First-principles data

Experiment gives Li2ZnSnSe4 (Pc) a band gap of 2.0 eV (powder, diffuse reflectance). Within DD-r²SCANH with spin-orbit coupling, wurtz-kesterite Li2ZnSnSe4 (r²SCAN-relaxed geometry) is found to have a calculated smallest valence-to-conduction band separation at the same k-point of 2.99 eV.
Within LC-ωPBE, A-type Pr2O3 (P-3m1) (on the r2SCAN structure) (remark: 4f levels left out) is found to have a calculated smallest valence-to-conduction band separation at the same k-point of 10.96 eV.
Measurements on LaRhO3 (Pnma) find a band gap of 1.6 eV (perovskite, approximate value). perovskite LaRhO3 (r²SCAN-relaxed geometry) was studied in CAM-B3LYP, where its calculated smallest valence-to-conduction band separation at the same k-point equals 5.41 eV.
Experiment gives SmTe (Fm-3m) a band gap of 0.65 eV. rock-salt SmTe (4f electrons not frozen in the core) was studied in r²SCAN0, where its calculated smallest valence-to-conduction band separation at the same k-point equals 1.73 eV.
Within r²SCAN0, KAsSe2 (Cc) is found to have a calculated smallest valence-to-conduction band separation at the same k-point of 3.31 eV.
Experiment gives Ga4SnSe7 (Pc) a band gap of 2.55 eV. Ga4SnSe7 (Pc) was studied in HSEsol, where its calculated smallest valence-to-conduction band separation at the same k-point equals 2.68 eV.
antifluorite Na2Te (r2SCAN+rVV10 optimized structure) was studied in CAM-B3LYP, where its calculated smallest valence-to-conduction band separation at the same k-point equals 5.49 eV.
In the lab, RbPb2Br5 (I4/mcm) shows an optical gap of 3.42 eV (polarized optical absorption edge). RbPb2Br5 (I4/mcm) (on the r2SCAN+rVV10 structure) was studied in G0W0 from r²SCAN, where its calculated smallest valence-to-conduction band separation at the same k-point equals 4.91 eV.